DFT (r2SCAN) gives PbCr2GeO6 (P4mm) (remark: doubtful: it includes the strain energy of another functional's geometry) a formation energy from the elements of -1.67 eV/atom.
rev-vdW-DF2 gives SbTaBi2I2 (No. 187) (remark: doubtful: it includes the strain energy of another functional's geometry) a formation energy from the elements of 0.14 eV/atom.
DFT-LDA predicts that B2 MgAg (Pm-3m) has a formation energy from the elements of -0.28 eV/atom. Experiment gives MgAg (Pm-3m) a formation enthalpy of -36.9 kJ/mol (at 273 K, by solution calorimetry).
vdW-DF-cx predicts that ScFe3O6 (No. 146) (remark: doubtful: it includes the strain energy of another functional's geometry) has a formation energy from the elements of -2.00 eV/atom.
PBE+U gives Cs6MnGe2O8 (P-1) a formation energy from the elements of -1.96 eV/atom.
DFT (PBEsol) predicts that HfMoZrNbO8 (No. 3) has a formation energy from the elements of -2.84 eV/atom.
PBEsol+SOC gives CsCl-type thorium monoarsenide a formation energy from the elements of -1.14 eV/atom.
RPBE predicts that HgCd2S3 (No. 186) has a formation energy from the elements of -0.64 eV/atom.
SCAN predicts that TaMo3Te8 (No. 187) (remark: doubtful: it includes the strain energy of another functional's geometry) has a formation energy from the elements of -0.28 eV/atom.
DFT (PBE) gives CdZn5O6 (No. 8) a formation energy from the elements of -1.51 eV/atom.
DFT (PBEsol) gives Zn3SSeTe (No. 156) a formation energy from the elements of -0.58 eV/atom.
vdW-DF-cx gives PdIn2 (No. 160) (remark: doubtful: it includes the strain energy of another functional's geometry) a formation energy from the elements of -0.21 eV/atom.